HSEsol predicts that orthorhombic Sb2Se3 (space group Pnma) has a computed VBM–CBM gap of 1.38 eV. When it is measured, the band gap is 1.18 eV (298 K).

PBE0 gives sillenite Bi12SiO20 (r2SCAN-optimized structure) a computed VBM–CBM gap of 4.31 eV. Experimentally, it has a band gap of 3.25 eV (single crystal, spectroscopic ellipsometry).

HSE06 with spin-orbit coupling gives Tl3AsSe3 (space group R3m) (geometry: r2SCAN-rVV10) a computed VBM–CBM gap of 0.92 eV. Experimentally, it has a band gap of 1.3 eV.

r2SCAN with spin-orbit coupling gives InTlP2Se6 (space group P-1) (geometry: r2SCAN-rVV10) a computed VBM–CBM gap of 1.76 eV.

r2SCAN0 predicts that Ba3ThSe7 (space group Imm2) has a computed VBM–CBM gap of 2.78 eV.

optB86b-vdW gives demicheleite-(I) (BiSI) (space group Pnma) a computed VBM–CBM gap of 1.66 eV. In the lab, BiSI (Pnma) shows a band gap of 1.59 eV.

evGW0 gives rutile MgF2 (space group P42/mnm) (on the r2SCAN structure) a computed VBM–CBM gap of 13.12 eV. When it is measured, the band gap is 12.0 eV.

DD-RSH-CAM with spin-orbit coupling predicts that Cu3PS4 (space group Pmn21) (on the r2SCAN structure) has a computed VBM–CBM gap of 2.58 eV.

B3LYP gives Co3O4 (space group Fd-3m) a computed VBM–CBM gap of 3.57 eV.

LDA predicts that Sb2O3 (space group Fd-3m) has a computed VBM–CBM gap of 2.76 eV. In the lab, it shows a band gap of 4.2 eV (senarmontite).

r2SCAN0 predicts that CdI2-type MnI2 has a computed VBM–CBM gap of 4.58 eV. In the lab, MnI2 (P-3m1) shows a band gap of 4.4 eV (film, 1 layer, scanning tunnelling microscopy and spectroscopy).

B3LYP predicts that calcite-type GaBO3 has a computed VBM–CBM gap of 6.19 eV.

optB86b-vdW gives Zn2P2S6 (space group C2/m) a computed VBM–CBM gap of 1.94 eV. Experimentally, it has an optical gap of 3.4 eV.

rev-vdW-DF2 gives monoclinic ZrLi2O3 a computed VBM–CBM gap of 3.90 eV. As measured, it has a smallest direct gap of 5.5 eV (powder, UV-vis diffuse reflectance).

G₀W₀@r2SCAN gives BiTeI (space group P3m1) (geometry: r2SCAN-rVV10) a computed VBM–CBM gap of 1.85 eV. Experimentally, BiTeI (P3m1) has an optical gap of 0.45 eV (295 K, indirect edge, includes energy of participating phonon, absorption edge).

B3LYP gives monoclinic MnCuO2 (r2SCAN+U relaxed structure) a computed VBM–CBM gap of 2.39 eV.

MS2 gives Ta2K3AsSe11 (space group Cc) a computed VBM–CBM gap of 1.50 eV.

rev-vdW-DF2 predicts that CuCrO2 (space group R-3m) has a computed VBM–CBM gap of 1.43 eV. In experiments on it, the band gap is 3.2 eV.

PBE predicts that KBO2 (space group R-3c) has a computed VBM–CBM gap of 4.12 eV.

HSE06+D3 gives Pb3O4 (space group P42/mbc) a computed VBM–CBM gap of 2.18 eV. In the lab, it shows a band gap of 2.1 eV (powder, optical).

r2SCAN0 predicts that beta-CdTeO3 (space group Pnma) (on the r2SCAN structure) has a computed VBM–CBM gap of 4.82 eV. Experimentally, CdTeO3 (phase not stated) has a band gap of 3.9 eV (direct).

HSE06 predicts that OsGe2 (space group C2/m) has a computed VBM–CBM gap of 0.25 eV.

an optimally tuned hybrid with spin-orbit coupling predicts that K2CuIn3Se6 (space group C2/c) (on the r2SCAN+rVV10 structure) has a computed VBM–CBM gap of 2.47 eV.

LC-ωPBE predicts that double perovskite WZnBa2O6 (r2SCAN-optimized structure) has a computed VBM–CBM gap of 9.80 eV.